First-principles data

Crystal	Symmetry	Case	Functional	Remark	Result	experiment
rhombohedral ordered In$_{0.5}$Al$_{0.5}$N	R-3m	-	DFT (LDA)	-	enthalpy of formation -0.9 eV atom⁻¹	-
BN	P-6m2	-	GW (G0W0@PBE)	-	calculated E$_{g}$ 6.0 eV	optical gap 6.04 eV (deep-UV cryogenic micro-photoluminescence of the exciton)
YNbO4	Cmmm	-	DFT-r2SCAN	-	harmonic average of the effective mass of holes over crystal directions 2.252 m₀	-
tetragonal NbNO	I4$_{1}$md	+2% uniaxial deformation along [110], cell otherwise fixed	DFT-PBEsol	-	E$_{strained}$ − E$_{unstrained}$ 5.016 meV per atom; uniaxial stress σ (positive in tension) 6.503 GPa	-
tetragonal Ba$_{2}$SbI	P4/mmm	-	PET-MAD-S 1.6 (machine-learned potential)	-	polycrystalline shear modulus in the Voigt-Reuss-Hill approximation 15.19 GPa; isotropic Young's modulus in the Voigt–Reuss–Hill (VRH) scheme 38.64 GPa; c$_{11}$ 45.45 GPa; c$_{12}$ 25.16 GPa; c$_{13}$ 6.67 GPa; c$_{33}$ 88.90 GPa	-
hexagonal V$_{7}$Co$_{6}$B$_{2}$C$_{6}$	P6/m	-	DFT-PBE	-	net magnetization 0.2 μB per atom	-
orthorhombic ordered Sc$_{0.75}$In$_{0.25}$N	Cmmm	+1% strain applied along the [001] axis	DFT-PBE	-	a 6.409 Å; b-axis lattice constant 9.130 Å; lattice constant c 3.263 Å; theoretical density 5.318 g/cm3; average distance from each atom to its closest neighbor 2.256 Å; shortest bond length from In to its first coordination sphere 2.326 Å	-
rhombohedral K$_{4}$ZnCSe	R3m	-3% (0001) biaxial strain, out-of-plane dimension fixed	PET-OMat-S (machine-learned potential)	-	E$_{strained}$ − E$_{unstrained}$ 7.503 meV per atom; direction-averaged in-plane stress σ$_{ip}$ (positive for tension) -1.329 GPa	-
Ba2CuS3	P-6	at 1.5 GPa	DFT-PBEsol	doubtful: the average over energy may be far from the value at the Fermi level itself, and can even change the other way	average DOS within approximately ±0.2 eV of the Fermi level 0.983 states/eV per atom	-
AuInTe2	P3m1	-	DFT-PBEsol	-	average DOS within approximately ±0.2 eV of the Fermi level 0.243 states/eV per atom	-
cubic Sr$_{2}$CaWO$_{6}$	Fm-3m	under an applied pressure of 2 GPa	HSE06@PBE	-	calculated minimum vertical band gap 4.746 eV	Sr2CaWO6 (P21/c) at ambient pressure: optical gap 3.6 eV (at room temperature, from the onset of optical absorption)
orthorhombic ordered Ta$_{0.5}$Nb$_{0.5}$ZrSi$_{2}$	Pmmm	under an applied pressure of 2.5 GPa	DFT-PBEsol	-	mean atomic volume 16 Å³ per atom	-
rhombohedral Mg$_{2}$ZrSiO$_{6}$	R3	-	DFT-PBE	-	electron effective mass 0.97 m₀	-
CaSrTi2O6	Amm2	-2% biaxial strain in the (001) plane	DFT-PBE	-	harmonic average of the effective mass of holes over crystal directions 1.282 m₀	-
trigonal Cd$_{5}$HgS$_{2}$Se$_{4}$	P3m1	(0001) in-plane biaxial strain of +1.6%	HSE06@PBE	-	calculated E$_{g}$ 1.0 eV	-
hexagonal VSn$_{2}$	P6$_{4}$22	-	MACE-MPA-0 (machine-learned potential)	-	enthalpy of formation 0.2 eV atom⁻¹	-
beta-InSe	P63/mmc	-	PBE+D3(BJ)	without LO-TO splitting	highest phonon wavenumber at q = 0 (without LO–TO splitting) 224 cm⁻¹	highest zone-centre phonon 227 cm⁻¹ (micro-Raman at room temperature)
tetragonal TiCrN$_{2}$	P4/mmm	(110) in-plane biaxial strain of -2.4%	MACE-MPA-0 (machine-learned potential)	-	E$_{strained}$ − E$_{unstrained}$ 17.19 meV per atom; direction-averaged in-plane stress σ$_{ip}$ (positive for tension) -14.89 GPa	-
tetragonal MnAgAl$_{2}$	P4/mmm	-	DFT (LDA)	-	average DOS within approximately ±0.2 eV of the Fermi level 0.496 states/eV per atom; avg. Fermi velocity v$_{F}$ 4.005 10⁵ m/s; spin polarization near the Fermi level -22.60 %; largest local spin magnetic moment μ$_{spin}$ 2.066 μ_B	-
trigonal BaAuInAs$_{2}$	P3m1	-1.5% strain applied along the [0001] axis	optB88-vdW	-	E$_{strained}$ − E$_{unstrained}$ 1.147 meV per atom; uniaxial stress σ (positive in tension) -0.856 GPa	-
ZrCl4	P2/c	+1.5% biaxial strain in the (010) plane	PBE+D3(BJ)	-	d$_{max}$ from Cl to its first coordination shell 2.675 Å; strain along the (010) plane normal -1.035 %	-
CoNi2Sn6	I4/mmm	-2.4% biaxial strain in the (001) plane, other dimensions held	DFT (LDA)	-	average DOS within approximately ±0.2 eV of the Fermi level 0.357 states/eV per atom; E$_{strained}$ − E$_{unstrained}$ 18.15 meV per atom; direction-averaged in-plane stress σ$_{ip}$ (positive for tension) -6.832 GPa	-
monoclinic ordered Sc$_{0.75}$Al$_{0.25}$N	Pm	-	DFT-PBEsol	-	transverse wave speed c$_{T}$ in a polycrystalline solid 4.297 km s⁻¹; θ$_{D}$ from the mean sound velocity 619.6 K	-
Ga4SbAs2P	P-42m	-	DFT-PBEsol	doubtful: the gap is so narrow that the bands may be crossed or inverted	calculated E$_{g}$ 0.1 eV	-